Computed values

compound & space group & system & lab value & method & result \\
\hline
ordered MoS$_{1.5}$Te$_{0.5}$ & P3m1, No. 156 & - & - & rev-vdW-DF2 & cell parameter a 3.257 Å; unit-cell parameter c 25.47 Å; D$_{calc}$ 5.899 g/cm3; avg. NN distance r$_{NN}$ 2.470 Å \\
GdMg$_2$ & Fd-3m, No. 227 & - & volume = 26.27 Å³/atom (diffraction) & PET-OMat-S (machine-learned potential) & volume per atom 26.7 Å³/atom \\
Al4TeSeS2 & P3m1, #156 & - & - & PBE+D3(BJ) & calculated minimum direct energy gap 1.083 eV \\
BaMnCoAs$_2$ & I-4m2, No. 119 & - & - & DFT-LDA & net spin moment 0.00 μB per atom \\
Rb$_2$CuSbCl$_6$ & P-3m1, No. 164 & at 3 gigapascals & - & GGA-PBEsol & ΔV/V -11.12 % \\
ordered Zr$_{0.4}$Ti$_{0.6}$N & C2/m, No. 12 & - & - & GGA-PBE & volume per atom 10.7 Å³/atom \\
antimony selenide & Pnma, No. 62 & - & smallest direct gap = 1.17 eV (orthorhombic, 298 K) & PBE0@PBE & calculated minimum direct energy gap 1.873 eV \\
Cd$_3$SSe$_2$ & I-4m2, No. 119 & - & - & GGA-PBE & electron band mass 0.08 mₑ \\